Calculated properties

HgCr2S4 (Fd-3m)
functional: rVV10
volume: 20 Å³ per atom

monoclinic B$_{3}$Ba$_{6}$S$_{12}$Sb (No. 14)
functional: r2SCAN0
volume: 26 Å³ per atom
expt.: volume = 25.59 Å³/atom (293 K, diffraction)

trigonal Ba$_{3}$Bi$_{2}$O$_{9}$Te (No. 165)
functional: vdW-DF2
volume: 18 Å³ per atom
expt.: volume = 16.41 Å³/atom (diffraction)

alamosite (O$_{3}$PbSi)
functional: MACE-MPA-0 (a learned potential that was trained on PBE), at its own relaxed structure and not DFT's
volume: 16 Å³ per atom
expt.: volume = 14.79 Å³/atom (diffraction)